GGA-PBE predicts that tetragonal Cu₆AgCo (P4/mmm, No. 123) ((001) in-plane biaxial strain of -1%) has a volume of 12.5 Å³/atom.

SevenNet-0 (machine-learned potential) gives monoclinic Pb₆OS₅ (C2/m, No. 12) a volume of 26.1 Å³/atom.

GGA-PBE predicts that rhombohedral Ca₂N (R-3m, No. 166) (at 3 GPa) has a density of states within about 0.2 eV of the Fermi level of 0.321 states/eV per atom, a mean Fermi velocity of 4.309 10⁵ m/s, a Drude plasma energy (mean over directions) of 2.662 eV, a Drude plasma energy (in the basal plane) of 3.171 eV, a Drude plasma energy (along c) of 1.076 eV and a resistivity times mean free path, ρλ (mean over directions) of 30.15 10⁻¹⁶ Ω m². As measured, Ca2N (R-3m) at ambient pressure has a plasma energy of 2.78 eV (Drude-Lorentz fit to reflectivity).

AM05 predicts that rhombohedral TaLi₂SbO₆ (R-3, No. 148) has a bulk modulus of 144 GPa.

Tersoff (force field) predicts that orthorhombic ordered Ge₀.₃₇₅Si₀.₆₂₅ (Cmm2, No. 35) (at 6 GPa) has a volume of 19.7 Å³/atom.

revPBE predicts that trigonal PbGeCl₆ (P312, No. 149) has a calculated band gap of 2.22 eV.

PET-OMat-S (machine-learned potential) gives hexagonal WO₃ (P6/mmm, No. 191) an elastic constant C44 of 58.13 GPa, a Poisson's ratio (Hill average) of 0.232, a longitudinal speed of sound in a polycrystal of 7.175 km/s, a transverse speed of sound in a polycrystal of 4.237 km/s and an elastic Debye temperature of 558.7 K. In the lab, WO3 (phase not stated) shows a Debye temperature of 380 K (1 to 55 K, calorimetric, heat capacity).

MACE-MPA-0 (machine-learned potential) gives tetragonal Cu₅Co (P4/mmm, No. 123) a formation energy of 0.06 eV/atom.

PBE+D3(BJ) predicts that trigonal ordered HfS₀.₅Se₁.₅ (P3m1, No. 156) has a density of 7.337 g/cm³, a mean distance to the nearest neighbour of 2.627 Å, a lattice constant a of 3.690 Å, a lattice constant c of 12.02 Å and a mean distance from the Hf site to its 6 nearest neighbours of 2.638 Å.

r²SCAN gives hexagonal ReMoSe₄ (P-6m2, No. 187) a calculated band gap of 0.00 eV.

r²SCAN predicts that a free-standing 2D crystal of GeSb₂Se₂Te₂ (ε_yy = +2%, other strain components zero, y in-plane and ⊥ shortest lattice vector) (remark: doubtful) has an ionization potential of 4.57 eV.

r²SCAN gives monoclinic ordered Mg₀.₅Zn₀.₅O (C2/m, No. 12) (-3.6% uniaxial deformation along [100]) (remark: doubtful) a hole mass (harmonic mean over directions) of 0.958 m_e.